* MgSiAsP (space group I212121), start: r²SCAN: GW (G₀W₀@r2SCAN) calculated E$_{gap}$ 2.24 eV
* Tl2TeS3 (space group Pnma): HSE calculated E$_{gap}$ 1.71 eV [expt.: smallest direct gap = 1.61 eV (UV/Vis/NIR absorption)]
* InGaTe (space group P3m1, trigonal): HSE calculated E$_{gap}$ 0.00 eV
* AsSe2S (space group P1): HSE calculated E$_{gap}$ 0.86 eV
* BeCdGe$_{2}$P$_{4}$ (space group I$\bar{4}$, tetragonal): r2SCANh calculated E$_{gap}$ 1.77 eV
* Al31NbO48 (space group R3): r²SCAN calculated E$_{gap}$ 0.88 eV
* perovskite HoVO$_{3}$: r2SCAN+U+rVV10 (remark: 4f levels left out) calculated E$_{gap}$ 1.41 eV
* AgCuZnSnTe4 (space group I-4): r2SCANh calculated E$_{gap}$ 0.48 eV
* RbGd2CuS4 (space group Cmcm): HSE calculated E$_{gap}$ 1.96 eV
* Mn$_{3}$Co$_{4}$Si (space group I4/mmm, tetragonal): r²SCAN calculated E$_{gap}$ 0.00 eV
* Y$_{3}$GaO$_{6}$ (space group Cmc2$_{1}$, orthorhombic): HSE calculated E$_{gap}$ 5.44 eV [expt.: band gap = 5.49 eV (powder, UV-visible absorption)]
* 2H-BaCoO3 (space group P63/mmc): r2SCAN+U calculated E$_{gap}$ 1.35 eV
* Ag$_{4}$In$_{4}$(TeO$_{4}$)(SeO$_{4}$)$_{7}$ (space group Cm, monoclinic): DD-r2SCANH with spin-orbit coupling calculated E$_{gap}$ 4.20 eV
* Sc$_{6}$NpO$_{12}$ (space group R$\bar{3}$, rhombohedral): HSE calculated E$_{gap}$ 4.02 eV
* In4As3N (space group P-43m): HSE calculated E$_{gap}$ 0.00 eV
* Ho$_{2}$O$_{2}$Te (space group I4/mmm, tetragonal): HSE06+D3 (remark: 4f levels left out) calculated E$_{gap}$ 1.63 eV
* Cu2InBTe4 (space group I-4): HSE calculated E$_{gap}$ 1.56 eV
* Cd$_{2}$SiS$_{4}$ (space group I$\bar{4}$2m, tetragonal): r²SCAN calculated E$_{gap}$ 2.60 eV
* TlBF$_{4}$ (space group Pnma, orthorhombic): DD-RSH-CAM with spin-orbit coupling calculated E$_{gap}$ 8.67 eV
* PrNi3Sb2 (space group C2/m): r²SCAN (remark: 4f levels left out) calculated E$_{gap}$ 0.00 eV
* Ni7RhSi16 (space group Fm-3m): r²SCAN calculated E$_{gap}$ 0.00 eV
* GeAs2 (space group Pbam): HSE06+D3 calculated E$_{gap}$ 1.03 eV [expt.: band gap = 1.06 eV (orthorhombic GeAs2 type)]
* HeNb$_{10}$Si$_{6}$ (space group P$\bar{6}$2m, hexagonal), non-spin-polarized: r²SCAN calculated E$_{gap}$ 0.00 eV
* Li$_{3}$BN$_{2}$ (space group I4$_{1}$/amd, tetragonal): GW (G₀W₀@r2SCAN) calculated E$_{gap}$ 5.59 eV
* Zr$_{3}$SnO$_{8}$ (space group P$\bar{4}$3m, cubic): HSE calculated E$_{gap}$ 5.77 eV
* InSbSe (space group Pm, monoclinic): HSE calculated E$_{gap}$ 1.33 eV
* alpha-B$_{6}$O: r2SCAN+rVV10 calculated E$_{gap}$ 2.11 eV
* Hg$_{2}$TeS (space group I$\bar{4}$2d, tetragonal): HSE calculated E$_{gap}$ 0.00 eV
* Y$_{15}$CrAu$_{16}$ (space group Fm$\bar{3}$m, cubic): r²SCAN calculated E$_{gap}$ 0.00 eV
* Lu$_{2}$ZrO$_{5}$ (space group C2/c, monoclinic): DD-r2SCANH with spin-orbit coupling calculated E$_{gap}$ 6.96 eV
* OsBe$_{4}$Cd$_{3}$Sn$_{8}$P$_{16}$ (space group I$\bar{4}$, tetragonal): HSE calculated E$_{gap}$ 0.00 eV
* CdAl$_{4}$P$_{4}$Se (space group R3m, rhombohedral): HSE calculated E$_{gap}$ 2.24 eV